According to LAK, Ir has an elastic tensor component C44 of 247.3 GPa. When it is measured, the C44 is 262 GPa (fcc). At the PET-OMat-S (machine-learned potential) level, rhombohedral ordered AlP0.5As0.5 (R3m) shows an elastic tensor component C44 of 37.73 GPa. According to DFT (PBEsol), purple plague (AuAl2) (Fm-3m) has an elastic tensor component C44 of 52.53 GPa, an isotropically averaged Drude plasma energy of 7.606 eV, a direction-averaged ρλ of 10.19 10⁻¹⁶ Ω m², a ν (Hill average) of 0.339, a polycrystalline P-wave velocity of 4.714 km/s and a polycrystalline transverse sound velocity of 2.326 km/s. According to DFT (LDA), rhombohedral BiSbTe3 (R3m) has an elastic tensor component C44 of 42.99 GPa. According to MACE-MPA-0 (machine-learned potential), Cs4BiVCl12 (R-3m) has an elastic tensor component C44 of 4.01 GPa. According to DFT (PBE), trigonal Cd2CaSb2 (P-3m1) has an elastic tensor component C44 of 15.34 GPa, a ν (Hill average) of 0.290, a polycrystalline P-wave velocity of 3.369 km/s, a polycrystalline transverse sound velocity of 1.831 km/s and a Debye temperature derived from elastic moduli of 196.7 K. At the MACE-MPA-0 (machine-learned potential) level, Al3PAs2 (P3m1) shows an elastic tensor component C44 of 33.06 GPa, a ν (Hill average) of 0.314, a Vickers hardness predicted by an empirical model of 5.620 GPa, a polycrystalline P-wave velocity of 6.518 km/s, a polycrystalline transverse sound velocity of 3.394 km/s and a Debye temperature derived from elastic moduli of 401.0 K. According to MACE-MPA-0 (machine-learned potential), rhombohedral ordered Cd3As1.5Sb0.5 (R-3m) has an elastic tensor component C44 of 6.91 GPa. According to DFT (LDA), PbSnS2 (R-3m) has an elastic tensor component C44 of 58.33 GPa. At the PET-OMat-S (machine-learned potential) level, trigonal ordered InP0.5Sb0.5 (P3m1) (P3m1 configuration, 38% heteroatomic pairs) shows an elastic tensor component C44 of 16.22 GPa, a maximum phonon frequency at Γ (simulation cell) of 291.1 cm⁻¹, an energy relative to the P3m1 ordering with 25% unlike pairs of 0.422 meV atom⁻¹, a ν (Hill average) of 0.303, a Vickers hardness predicted by an empirical model of 2.991 GPa and a polycrystalline P-wave velocity of 3.720 km/s. At the r²SCAN+rVV10 level, B2 AlRu (Pm-3m) shows an elastic tensor component C44 of 141.0 GPa, a ν (Hill average) of 0.277, a polycrystalline P-wave velocity of 6.952 km/s, a polycrystalline transverse sound velocity of 3.864 km/s and a Debye temperature derived from elastic moduli of 541.7 K. Experiment gives AlRu (Pm-3m) a Poisson's ratio of 0.28 (polycrystal, experimental column of Table 8). According to DFT (PBEsol), TiN has an elastic tensor component C44 of 167.2 GPa. Measurements on it find a C44 of 163 GPa (cubic). At the PET-OMat-S (machine-learned potential) level, tetragonal ordered Zr0.5Hf0.5N (P4/mmm) (at the lattice parameters of ZrTiN2) shows an elastic tensor component C44 of 108.3 GPa, a ν (Hill average) of 0.302, a polycrystalline P-wave velocity of 7.113 km/s, a polycrystalline transverse sound velocity of 3.789 km/s and a Debye temperature derived from elastic moduli of 566.2 K. According to DFT (LDA), W has an elastic tensor component C44 of 152.9 GPa, a ν (Hill average) of 0.295, a polycrystalline P-wave velocity of 5.289 km/s, a polycrystalline transverse sound velocity of 2.852 km/s and a Debye temperature derived from elastic moduli of 380.8 K. Experimentally, it has a C44 of 151 GPa (bcc, single crystal, 298 K), a Poisson's ratio of 0.28 (bulk), a longitudinal speed of sound of 5220 m/s (298 K, annealed), a transverse speed of sound of 2887 m/s (293 K, annealed) and a Debye temperature of 384 K (from elastic constants). At the PET-OMat-S (machine-learned potential) level, Zr3Sn3N8 (R-3m) shows an elastic tensor component C44 of 75.73 GPa, a ν (Hill average) of 0.290, a polycrystalline P-wave velocity of 6.666 km/s, a polycrystalline transverse sound velocity of 3.623 km/s and a Debye temperature derived from elastic moduli of 501.8 K. According to PBE+D3(BJ), tetragonal ZrSiTe (P4/nmm) (remark: doubtful) has an elastic tensor component C44 of 78.52 GPa, a ν (Hill average) of 0.208, a polycrystalline P-wave velocity of 5.088 km/s, a polycrystalline transverse sound velocity of 3.090 km/s and a Debye temperature derived from elastic moduli of 371.4 K. According to PET-OMAD-S+D3(BJ) (machine-learned potential), trigonal AlGaNP (P3m1) has an elastic tensor component C44 of 44.17 GPa, a ν (Hill average) of 0.310, a Vickers hardness predicted by an empirical model of 7.875 GPa, a polycrystalline P-wave velocity of 6.872 km/s, a polycrystalline transverse sound velocity of 3.603 km/s and a Debye temperature derived from elastic moduli of 490.4 K. At the DFT (PBE) level, rhombohedral Ir3RuO8 (R-3) shows an elastic tensor component C44 of 140.7 GPa. At the MACE-MPA-0 (machine-learned potential) level, tetragonal MnCdSeTe (I-4m2) (remark: not the ground state) shows an elastic tensor component C44 of 16.74 GPa, a ν (Hill average) of 0.354, a polycrystalline P-wave velocity of 3.342 km/s, a polycrystalline transverse sound velocity of 1.587 km/s and a Debye temperature derived from elastic moduli of 168.7 K. At the rigid-ion Morse (force field) level, tetragonal TiO2 (P42/mnm) (at the lattice parameters of SnO2) shows an elastic tensor component C44 of 54.81 GPa, a ν (Hill average) of 0.246, a polycrystalline P-wave velocity of 7.297 km/s, a polycrystalline transverse sound velocity of 4.237 km/s and a Debye temperature derived from elastic moduli of 612.0 K. Experimentally, unstrained TiO2 (rutile, P42/mnm) has a C44 of 123.9 GPa (single crystal), a Poisson's ratio of 0.278 (single crystal, 298 K, Hill average from single-crystal constants, ultrasonic pulse), a longitudinal speed of sound of 9.21 km/s, a transverse speed of sound of 5.15 km/s (polycrystal) and a Debye temperature of 726 K (derived from elastic constants). At the SevenNet-l3i5 (machine-learned potential) level, rhombohedral NiCoNb2Si2 (R-3m) shows an elastic tensor component C44 of 62.35 GPa, a ν (Hill average) of 0.383, a polycrystalline P-wave velocity of 6.013 km/s, a polycrystalline transverse sound velocity of 2.620 km/s and a Debye temperature derived from elastic moduli of 353.4 K. According to PET-OMat-S (machine-learned potential), trigonal Nb3Hf3CN5 (P3m1) has an elastic tensor component C44 of 169.4 GPa, a ν (Hill average) of 0.283, a polycrystalline P-wave velocity of 6.378 km/s, a polycrystalline transverse sound velocity of 3.508 km/s and a Debye temperature derived from elastic moduli of 516.2 K. According to PET-OMat-S (machine-learned potential), Fe2Mn3 (I4/mmm) (remark: not the ground state) has an elastic tensor component C44 of 118.0 GPa, a ν (Hill average) of 0.328, a polycrystalline P-wave velocity of 5.791 km/s, a polycrystalline transverse sound velocity of 2.929 km/s and a Debye temperature derived from elastic moduli of 438.2 K. At the DFT (PBEsol) level, SnGe (P63mc) shows an elastic tensor component C44 of 25.87 GPa, a ν (Hill average) of 0.250, a Vickers hardness predicted by an empirical model of 4.805 GPa, a polycrystalline P-wave velocity of 4.141 km/s, a polycrystalline transverse sound velocity of 2.391 km/s and a Debye temperature derived from elastic moduli of 258.6 K. According to PET-MAD-S 1.6 (machine-learned potential), W2MoGe3Si3 (I4mm) has an elastic tensor component C44 of 162.2 GPa, a ν (Hill average) of 0.166, a polycrystalline P-wave velocity of 6.278 km/s, a polycrystalline transverse sound velocity of 3.974 km/s and a Debye temperature derived from elastic moduli of 537.9 K. At the MACE-MPA-0 (machine-learned potential) level, hexagonal ordered Ta0.2Nb0.8N (P-6m2) shows an elastic tensor component C44 of 131.7 GPa, a ν (Hill average) of 0.312, a polycrystalline P-wave velocity of 8.217 km/s, a polycrystalline transverse sound velocity of 4.299 km/s and a Debye temperature derived from elastic moduli of 645.5 K. At the PET-OMAD-S (machine-learned potential) level, trigonal GaIn2Sb3 (P3m1) shows an elastic tensor component C44 of 19.74 GPa. According to PET-OMat-S (machine-learned potential), Ta4TiN5 (P-6m2) has an elastic tensor component C44 of 172.5 GPa, a ν (Hill average) of 0.233, a polycrystalline P-wave velocity of 6.776 km/s, a polycrystalline transverse sound velocity of 4.000 km/s and a Debye temperature derived from elastic moduli of 598.0 K. At the PET-OMat-S+D3(BJ) (machine-learned potential) level, hexagonal ordered AlSe0.5S0.5 (P-6m2) shows an elastic tensor component C44 of 8.94 GPa. According to rev-vdW-DF2, B2NP (P-6m2) has an elastic tensor component C44 of 8.92 GPa and a ν (Hill average) of 0.293. According to PET-OMat-S (machine-learned potential), Nb4ZrC2N3 (P-6m2) has an elastic tensor component C44 of 86.49 GPa. According to EAM (force field), hexagonal PdCo3 (P-6m2) has an elastic tensor component C44 of 52.88 GPa, a ν (Hill average) of 0.355, a polycrystalline P-wave velocity of 5.132 km/s, a polycrystalline transverse sound velocity of 2.431 km/s and a Debye temperature derived from elastic moduli of 353.6 K.